We ran r²SCAN+rVV10 on GaSb [R-3m] and found that its calculated minimum direct band gap is 0.321 eV. As measured, GaSb (zinc blende, F-43m) has a band gap of 0.72 eV (300 K, optical absorption).